Computed values

formula; symmetry; system; functional; remark; result; observed
PbSiC2(11-21) surface; No. 156; -; r2SCAN; may be polar; specific surface energy 0.35 J/m²; -
Al2SiO2N2; P4122; (001) surface; r2SCAN; -; specific surface energy 2.09 J/m²; -
Ag8In8SbTe7S7At; No. 1; -; HSEsol; -; computed VBM–CBM gap 0.80 eV; -
Zr4InC3; No. 194; -; r2SCAN; -; volume per atom 15.8 Å3/atom; -
Cu(NO3)2; P41212; (111) surface; r2SCAN+U+rVV10; -; specific surface energy 0.12 J/m²; -
HgInAsSe(10-11) surface; No. 160; -; r2SCAN+rVV10; -; specific surface energy 0.59 J/m²; -
Mg2Hf4TiNbN8; No. 139; -; r2SCAN; -; "mass per unit volume 9.67 g cm⁻³; decomposition energy ΔEd (compound minus competing phases) 48 meV per atom; E_coh 6.60 eV atom⁻¹; density of states at the Fermi energy 0.22 per eV per atom"; -
Hf2TaC2Te; No. 194; -; r2SCAN; -; enthalpy of formation -0.80 eV atom⁻¹; -
Hf2Zr2TiC3N2; No. 12; -; r2SCAN; -; volume per atom 11.9 Å3/atom; -
AlSiCN(11-20) surface; No. 156; against: TiO2; band alignment (HSE06, as a correction to r2SCAN+rVV10); -; "CBO with respect to rutile TiO2 (HSE06, lowest-energy surface) 2.19 eV; HSE06 valence band offset Ev(rutile TiO2) − Ev(material) -3.60 eV; limiting carrier injection barrier from rutile TiO2 (HSE06) -3.60 eV"; -
ZnHfZrN3; No. 8; -; r2SCAN; -; magnetic moment 0.00 μ_B/atom; -
delafossite silver ferrite; No. 166; -; r2SCAN+U; -; "maximum local magnetic moment 4.01 μ_B; magnetization 0.00 T; E(lowest non-FM order) − E(FM) -12 meV per magnetic atom"; -
Mg25Al2O28; R-3m; -; r2SCAN; -; enthalpy of formation -2.99 eV atom⁻¹; -
AgTi2O5; No. 63; bands: r2scan; r2SCAN; -; "frontier d-electron bandwidth W 1.10 eV; maximum hopping amplitude t_max of the frontier d bands 0.231 eV; variation in orbital energy among the frontier d orbitals 0.00 eV"; -
chalcopyrite silver aluminium selenide; -; -; r2SCAN; -; volume per atom 24.6 Å3/atom; volume = 23.83 Å³/atom (diffraction)
(CH4)8(CS2); No. 5; -; r2SCAN+rVV10; -; enthalpy of formation -0.21 eV atom⁻¹; -